Al$_2$PtPd [#123] by GGA-PBEsol (remark: without LO-TO splitting) => highest optical phonon frequency at Γ 346 1/cm
CoPdNi2 [R3m], -1.2% biaxial strain in the (0001) plane by r²SCAN => unit cell dimension a 2.547 angstrom, c 24.93 angstrom, theoretical density 10.05 g cm⁻³, nearest-neighbor distance averaged over all atoms 2.465 angstrom, smallest first-neighbour distance of cobalt 2.436 angstrom, first-shell Co bond distance (max.) 2.547 angstrom
In3Al2P5 [I-4m2], -1% biaxial strain in the (001) plane by rVV10 => strain energy per atom 1.519 meV/atom, mean in-plane stress (negative in compression) -1.003 GPa
ZnScTlSSe$_3$ [#1] by GGA-PBEsol (remark: doubtful) => ε(0) 13.8
AlB2-type yttrium diboride [#191] by r²SCAN-L => E$_{form}$ -0.62 eV atom⁻¹
Ga4B2As3Sb3 [P3m1], +0.5% biaxial strain in the (0001) plane by N12 => strain energy per atom 0.427 meV/atom, mean in-plane stress (negative in compression) 0.670 GPa
Ti2GaS [R3m] by BEEF-vdW => E$_{form}$ -0.81 eV atom⁻¹
TaV$_2$C [#63] by HSE => E$_{form}$ -0.54 eV atom⁻¹
Zn2BeSTeSe [C2] by HSE => computed minimum direct band gap 2.626 eV
B$_5$N$_3$PAs [#44], under 8 GPa pressure by r²SCAN => cell volume per atom 8.1 Å^3/atom
potassium metagallate [#194], at the lattice parameters of KScO$_2$ by r²SCAN => ε(0) 20.0
YHfRuIr [I4/mmm] by HSEsol => cell volume per atom 17.9 Å^3/atom
Hf$_2$ZnAl$_3$ [#166] by r²SCAN => computed band gap 0.00 eV
KNa2ZnH5 [Immm], -1.5% biaxial strain in the (001) plane by r²SCAN+D3(BJ)-ATM => cell volume per atom 12.3 Å^3/atom
BeCu$_2$SnTe$_4$ [#82] by HSE => cell volume per atom 27.2 Å^3/atom
Na$_2$CdSiS$_3$Te [#8] by PET-MAD-S 1.6 (machine-learned potential) => Hill-averaged shear modulus G$_H$ 12.41 GPa, polycrystalline Young's modulus (Hill) 33.13 GPa, Poisson's ratio (Hill) 0.335, longitudinal wave velocity of the polycrystalline aggregate 3.851 km s⁻¹, transverse acoustic velocity v$_T$ in polycrystalline form 1.919 km s⁻¹, θ$_D$ from elastic constants 218.4 K
Cd$_3$HgSTe$_3$ [#156], under uniaxial strain of -0.5% in the [11-20] direction by Stillinger-Weber (force field) => strain energy per atom 0.140 meV/atom, tension-positive uniaxial stress -0.290 GPa
KO4Cl [I-42m] by GGA-PBEsol => cell volume per atom 17.0 Å^3/atom; vs experiment: KO4Cl (Pnma): volume 14.80 Å³/atom (120 K, diffraction)
Ga2B4N3P3 [C222] by GGA-PBEsol (remark: doubtful: the gap is so narrow that the bands may be inverted) => hole effective mass (harmonic mean over directions) 0.445 m₀
HfZrPd$_4$ [#65] by HISS => computed band gap 0.00 eV
ThOsH$_6$ [#166] by GGA-PBEsol => Hill-averaged shear modulus G$_H$ 65.16 GPa, polycrystalline Young's modulus (Hill) 163.6 GPa, elastic modulus C$_{11}$ 235.7 GPa, elastic modulus C$_{12}$ 69.33 GPa, elastic modulus C$_{13}$ 64.84 GPa
MgAl2TiO6 [R3] by MACE-MPA-0 (machine-learned potential) (remark: without LO-TO splitting) => highest optical phonon frequency at Γ 703 1/cm
InCuHfSe3 [Cmcm] by r²SCAN => E$_{form}$ -0.93 eV atom⁻¹
SrLaAg$_2$Si$_2$ [#164] by HSE => E$_{form}$ -0.47 eV atom⁻¹
Mg4ZnS5 [I4/m] by EV93 (remark: doubtful) => hole effective mass (harmonic mean over directions) 0.795 m₀
Cd$_4$Pt$_2$InAl [#187], at the lattice parameters of Mg$_4$Pt$_2$InAl by GGA-PBEsol => computed band gap 0.00 eV
TaZn [#123] by HSE => θ$_D$ from elastic constants 332.5 K
Cu$_3$Ni$_3$Sn$_2$ [#69], +3% (100) biaxial strain, out-of-plane dimension fixed by OFR2 => mean density of states in a window of roughly ±0.2 eV centred on E$_F$ 0.608 states/eV per atom
CdSc2O4 [P-42m] by B3LYP => elastic modulus C$_{33}$ 95.94 GPa, elastic modulus C$_{44}$ 33.72 GPa, Poisson's ratio (Hill) 0.349
Bi2SiO5 [Cmc21], -3% uniaxial strain along [100] by optB88-vdW => computed minimum direct band gap 2.537 eV
Pb$_2$Cd$_2$S$_3$Te [#6] by HISS => computed minimum direct band gap 2.296 eV
B$_3$P$_2$N [#63] by LDA => cell volume per atom 12.8 Å^3/atom